Computed values

Measurements on SiC (P63mc) find a volume of 10.34 Å³/atom (diffraction). PBE gives wurtzite silicon carbide a mean atomic volume of 11 Å³/atom.

r2SCAN gives PdNiGeSi (No. 31) a mean atomic volume of 14 Å³/atom.